Simulation summary

C6TaZr5 (C2/m)
functional: linear response in r2SCAN
electron-phonon mass enhancement parameter λ: 0.34

CaCd2Mg4 (P42/mnm)
functional: linear response in r2SCAN
electron-phonon mass enhancement parameter λ: 0.44

RuSc2Si2 (C2/m)
functional: linear response in r2SCAN
electron-phonon mass enhancement parameter λ: 0.42

HfCu4Ag (F-43m)
functional: linear response in r2SCAN
electron-phonon mass enhancement parameter λ: 0.42

Hf2Ni2Si3 (Cmcm)
functional: linear response in r2SCAN
electron-phonon mass enhancement parameter λ: 0.32

C3Nb2Zr (P-3m1)
functional: linear response in PBEsol
electron-phonon mass enhancement parameter λ: 0.61

BaN (C2/m)
functional: linear response in r2SCAN
electron-phonon mass enhancement parameter λ: 0.51

Ba3Nb2S7 (I4/mmm)
functional: linear response in PBEsol
electron-phonon mass enhancement parameter λ: 0.30

Ba3Pd6In5 (Immm)
functional: linear response in PBEsol
electron-phonon mass enhancement parameter λ: 0.47

ScRuB2 (Pnma)
functional: linear response in r2SCAN
electron-phonon mass enhancement parameter λ: 0.76

HfNTi (Cmmm)
functional: linear response in r2SCAN
electron-phonon mass enhancement parameter λ: 0.41

Cs6RbS (C2/c)
functional: linear response in r2SCAN
electron-phonon mass enhancement parameter λ: 0.14

SeTa2 (P4/nmm)
functional: linear response in PBEsol
electron-phonon mass enhancement parameter λ: 0.89
measured: electron–phonon coupling constant 0.61 (layered tetragonal, tP6, ceramic, by McMillan's formula, heat capacity with McMillan equation)

Hf3Sc (P63/mmc)
functional: linear response in r2SCAN
electron-phonon mass enhancement parameter λ: 0.36

Nb3WSe8 (Pm)
functional: linear response in PBEsol
electron-phonon mass enhancement parameter λ: 1.39

CO2Sc3 (Immm)
functional: linear response in r2SCAN
electron-phonon mass enhancement parameter λ: 0.289